Crystal	Symmetry	System	expt.	Theory	Remark	Result
tetragonal La2FeAlO6	I4/m	-	-	OFR2	not the ground state; doubtful	computed width of the largest electronic gap close to EF 0.719 eV
monoclinic ordered In0.375Al0.625N	Cm	Va_In^0 center (site 3 of 3), 48 atoms/cell	-	DD-r2SCANH	doubtful	computed width of the largest electronic gap close to EF 1.623 eV
tetragonal MgCuP	P4/nmm	-	-	MN12-L	-	computed width of the largest electronic gap close to EF 0.740 eV; computed energy separation between the highest filled and lowest empty states 0.740 eV
triclinic GeSbF5	P1	-	-	RS-DDH	-	computed width of the largest electronic gap close to EF 6.871 eV; computed energy separation between the highest filled and lowest empty states 6.871 eV
MgSn2ZnO4	Pm	neutral O vacancy (site 1 of 4), 32-atom cell	-	RS-DDH	-	computed width of the largest electronic gap close to EF 1.686 eV; computed energy separation between the highest filled and lowest empty states 1.686 eV
gamma-CuMoO4	P-1	N_O center (site 6 of 12), 1 out of 24	-	r2SCAN+rVV10	-	computed width of the largest electronic gap close to EF 0.393 eV; computed energy separation between the highest filled and lowest empty states 0.241 eV
Ba3GeO5	P-43m	-	-	r2SCANh	-	computed width of the largest electronic gap close to EF 3.648 eV; computed energy separation between the highest filled and lowest empty states 3.648 eV
BeCdSSe	P3m1	neutral S interstitial, 36-atom cell	-	MS-PBEl	-	computed width of the largest electronic gap close to EF 1.527 eV; computed energy separation between the highest filled and lowest empty states 1.527 eV
chalcopyrite ZnSnP2	-	-	band gap = 1.45 eV (chalcopyrite, 300 K, direct, undoped)	DD-r2SCANH	-	computed width of the largest electronic gap close to EF 1.730 eV; computed energy separation between the highest filled and lowest empty states 1.730 eV
scheelite-type CaMoO4	-	Pt_Mo center, 1 out of 4	undoped CaMoO4 (I41/a): band gap = 4.76 eV (single crystal, optical absorption edge)	PBEsol	-	computed width of the largest electronic gap close to EF 0.935 eV; computed energy separation between the highest filled and lowest empty states 0.086 eV
tetragonal Cu2HgI4	P-42m	-	Cu2HgI4 (I-42m): band gap = 1.96 eV (film, optical measurement)	B3PW91	doubtful	computed width of the largest electronic gap close to EF 1.702 eV
monoclinic ordered Ga0.6Al0.4As	Cm	P_As center (site 1 of 5), 1 out of 15	Ga0.6Al0.4As (alloy, F-43m): band gap = 1.92 eV (film, 296 K, band-edge photoluminescence peak energy, composition by AES)	GW (G0W0@PBE)	-	computed width of the largest electronic gap close to EF 1.732 eV; computed energy separation between the highest filled and lowest empty states 1.732 eV
hexagonal Bi2Si3O9	P63/m	-	-	HSE06	-	computed width of the largest electronic gap close to EF 5.100 eV; computed energy separation between the highest filled and lowest empty states 5.100 eV
tetragonal In2Al2PSb3	P-4m2	As_P center, 1 out of 4	-	HSE06	-	computed width of the largest electronic gap close to EF 1.039 eV; computed energy separation between the highest filled and lowest empty states 1.039 eV
tetragonal BaLa2FeS5	I4/mcm	-	-	HSEsol	doubtful	computed width of the largest electronic gap close to EF 1.328 eV
anatase (TiO2)	-	Pd_Ti center, Pd doping level: 10%	undoped TiO2 (anatase, I41/amd): band gap = 3.2 eV (bulk)	GFN1-xTB (tight binding)	-	computed width of the largest electronic gap close to EF 1.727 eV; computed energy separation between the highest filled and lowest empty states 1.727 eV
monoclinic Ag2CdSnS3Se	Cm	-	-	r2SCAN+rVV10	-	computed width of the largest electronic gap close to EF 0.481 eV; computed energy separation between the highest filled and lowest empty states 0.481 eV
orthorhombic Sc5In2AlN8	C222	O_N center (next to 1 Al, 1 In and 4 Sc), 1 out of 16	-	HSE06	-	computed width of the largest electronic gap close to EF 1.867 eV; computed energy separation between the highest filled and lowest empty states 0.000 eV
monoclinic Sr2InTaO6	C2/m	-	Sr2InTaO6 (P21/c): band gap = 3.84 eV (powder, diffuse reflectance)	M05	-	computed width of the largest electronic gap close to EF 6.647 eV; computed energy separation between the highest filled and lowest empty states 6.647 eV
rhombohedral InAl3P3Sb	R3m	-	-	r2SCAN	-	computed width of the largest electronic gap close to EF 0.813 eV; computed energy separation between the highest filled and lowest empty states 0.813 eV
monoclinic Ba4GeBr4	C2/m	-	-	PBE0-1/3	-	computed width of the largest electronic gap close to EF 1.790 eV; computed energy separation between the highest filled and lowest empty states 1.790 eV
B1 PbSe	-	Lu_Pb center, Lu doping level: 12.5%	undoped PbSe (Fm-3m): band gap = 0.27 eV (powder, diffuse reflectance)	PBEsol	-	computed width of the largest electronic gap close to EF 0.466 eV; computed energy separation between the highest filled and lowest empty states 0.000 eV
trigonal MgCrF6	P312	Va_F^0 center, 24 atoms/cell	-	HSE06	doubtful	computed width of the largest electronic gap close to EF 1.899 eV
tetragonal CdIn2O4	I41/amd	W_Cd center, 1 out of 4	-	r2SCAN+D3(BJ)-ATM	doubtful: the moment doesn't fit the electron count, so bands are partly filled on this k-mesh	computed width of the largest electronic gap close to EF 1.378 eV; computed energy separation between the highest filled and lowest empty states 0.000 eV